First-principles data

SCAN gives infinite-layer SrFeO2 (ferromagnetically ordered) a magnetic moment of 0.91 μ_B/atom. revTPSS predicts that ZnSiCl6 in P3 (remark: doubtful: it includes the strain energy of another functional's geometry) has an energy relative to the ordered R-3 structure of 8.319 meV atom⁻¹. DFT (PBE) predicts that tetragonal NaNbO3 in P4/mbm, #127 has a volume per atom of 12.1 A^3/atom. As measured, NaNbO3 (Pbcm) has a volume of 11.88 Å³/atom (diffraction). LDA (VWN) predicts that intermetallic MoW3 in Fm-3m, #225 has a theoretical band gap of 0.00 eV. DFT-LDA predicts that GeSi3 in R3m (remark: without LO-TO splitting) has a highest phonon wavenumber at q = 0 (without LO–TO splitting) of 502 cm-1. In the lab, Si0.75Ge0.25 (diamond-type random alloy, Fd-3m) shows a highest zone-centre phonon of 502 cm⁻¹ (film, 300 K, Raman scattering). PBE+U predicts that Ruddlesden-Popper K3Mn2F7 has a unit cell dimension a of 4.255 Å and a unit-cell edge length c of 21.87 Å. As measured, it has a = 4.19, c = 21.66 Å (tetragonal). CHGNet 0.3.0 (machine-learned potential) predicts that a sheet of Ba3SnO4 (-1% uniaxial strain along a shortest lattice vector) (remark: doubtful: it relaxed to a cell whose proportions differ from the given one's by over 8%) has a strain energy per atom of 0.389 meV atom⁻¹ and a 2D uniaxial stress σ (positive in tension) of -0.278 N/m. DFT (PBE) predicts that low cristobalite (SiO2) (under biaxial strain of +1.2% in the (001) plane) has a strain energy per atom of 0.405 meV atom⁻¹ and an average in-plane normal stress (+ tensile, − compressive) of 0.707 GPa. WC gives tantalum niobium nitride (TaNbN2) in Pmm2, #25 a DOS near EF (about ±0.2 eV) of 0.067 states/eV per atom. DFT (PBE) gives Ba1 O2 S1 V1 in Pmm2, #25 (+0.75% strain applied along the [010] axis) a magnetic moment of 0.19 μ_B/atom. DFT-LDA gives titanium oxide (TiO2) in P42/nmc, #137 (at the lattice parameters of HfO2) a mean NN distance of 1.936 Å and an average nearest-neighbor distance at the 4-coordinate Ti site of 1.936 Å. DFT-LDA gives NbW3Se8 in Imm2 (remark: doubtful) a DOS near EF (about ±0.4 eV) of 0.269 states/eV per atom. r2SCAN meta-GGA gives silver cobalt oxide (AgCoO2) in R-3m, #166 (sheared by +4.5% between the [0001] and [11-20] axes) a strain energy per atom of 1.283 meV atom⁻¹ and a τ of 0.845 GPa. DFT (PBE) gives intermetallic Li2LaCd in Fm-3m, #225 (at the lattice parameters of Li2LaIn) a stiffness matrix element C44 of 9.44 GPa, a Poisson's ratio (Hill) of 0.376, a polycrystalline P-wave velocity of 3.190 km s⁻¹, a transverse sound velocity vt of the polycrystalline aggregate of 1.424 km s⁻¹ and a ΘD (elastic) of 169.1 K. MACE-MPA-0+D3(BJ) (machine-learned potential) gives lithium lutetium chloride (Li2LuCl5) in I4/m, #87 (-0.75% strain applied along the [110] axis) a volume per atom of 23.3 A^3/atom. DFT-LDA gives an isolated sheet of Ge1 Sb2 Se4 (remark: doubtful: the gap is so narrow that the bands may be crossed or inverted) a theoretical direct gap Eg,dir of 0.371 eV. MACE-MPA-0 (machine-learned potential) gives Mg1 Pb2 S1 Se2 in Immm, #71 a volume per atom of 26.4 A^3/atom. DFT (PBE) predicts that As1 In2 Sb1 in C222, #21 (-1% strain applied along the [100] axis) has a volume per atom of 25.8 A^3/atom. SevenNet-0+D3(BJ) (machine-learned potential) gives I2 O1 Sr2 in Cmmm, #65 a frequency of the lowest Γ-point optical mode (negative values denote imaginary frequencies) of 28.24 cm-1. WC gives BaSrTi2O6 in Fm-3m a theoretical band gap of 1.76 eV. In experiments on Ba0.5Sr0.5TiO3 (alloy, Pm-3m), the optical gap is 3.96 eV (film). DFT (PBE) predicts that Re6IrPd in P-6m2 (on the lattice of Mn6IrPd) has a mean NN distance of 2.505 Å and an average nearest-neighbor distance at the 12-coordinate Re site of 2.553 Å. vdW-DF-C09 predicts that RuWO5 in P4/mmm has a magnetic moment of 0.17 μ_B/atom. SCAN predicts that lanthanum ruthenium aluminum oxide (La2RuAlO6) in P4/mmm, #123 has a DOS near EF (about ±0.2 eV) of 0.359 states/eV per atom. SevenNet-0 (machine-learned potential) predicts that As1 Cr4 Li1 O8 in Imm2, #44 (remark: doubtful; without LO-TO splitting) has a highest phonon wavenumber at q = 0 (without LO–TO splitting) of 589 cm-1. DFT (PBEsol) predicts that L12 FeNi3 in Pm-3m has a stiffness matrix element C12 of 178.7 GPa, a stiffness matrix element C44 of 149.1 GPa and a largest local magnetic moment (spin contribution) of 2.833 μB. Experimentally, it has a C12 of 148 GPa (298 K), a C44 of 124 GPa (298 K) and an ordered moment of 2.97 μB (Cu3Au type (L1_2), for Fe, 298 K, neutron diffraction and magnetization). DFT (PBE) predicts that β-ZrSi in Cmcm (-2.25% biaxial strain in the (010) plane) has a DOS near EF (about ±0.2 eV) of 0.274 states/eV per atom, a strain energy per atom of 19.58 meV atom⁻¹ and an average in-plane normal stress (+ tensile, − compressive) of -8.222 GPa. DFT (PBEsol) predicts that O8 Si1 Sn3 in P2, #3 has a volumetric mass density of 6.551 g cm⁻³, a mean NN distance of 1.901 Å, a unit cell dimension a of 4.586 Å, a unit-cell parameter b of 5.592 Å, a unit-cell edge length c of 5.065 Å and a lattice angle β of the conventional cell of 91.87 deg. PET-OMAD-S (machine-learned potential) gives a sheet of HfSSe a formation energy of -1.45 eV per atom. PBE+D3(BJ) gives BiNbTe4 in P21/m (at 1 GPa) a theoretical band gap of 0.00 eV. DFT (PBEsol) gives TlCu4Se3 in P4/mmm (-2% uniaxial strain along [001]) a unit cell dimension a of 3.865 Å, a unit-cell edge length c of 9.898 Å, a volumetric mass density of 7.811 g cm⁻³, a mean NN distance of 2.534 Å, a shortest center-to-vertex distance in the Tl coordination polyhedron of 3.333 Å and a largest Tl–ligand distance in the first coordination shell of 3.333 Å. When unstrained TlCu4Se3 (P4/mmm) is measured, a = 3.975, c = 9.834 Å. optB88-vdW predicts that strontium zirconium titanium oxide (Sr3ZrTi2O9) in P-3m1, #164 (remark: doubtful: it includes the strain energy of another functional's geometry) has a formation energy of -3.55 eV per atom. HSEsol predicts that Ga1 Ge1 Sb1 Te4 in I-4m2, #119 (at the lattice parameters of ScGeSbTe4) has a theoretical band gap of 0.00 eV.